Compound, Space group, System, experimental value, Functional, Result
tetragonal barium titanate, No. 99, +1.5% (001) biaxial strain, unstrained BaTiO3 (P4mm): volume 12.86 Å³/atom (diffraction), PBEsol, average volume per atom 13 A^3/atom
In4AuNi7, No. 187, external pressure of 16 GPa, -, PBE, theoretical VBM–CBM gap 0.0 eV
VCoSi, Pnma, -, -, PBE, density of states within about 0.4 eV of the Fermi energy 0.789 states/eV per atom
CuLiI2, No. 123, -, -, SevenNet-l3i5 (machine-learned potential), C44 16.72 GPa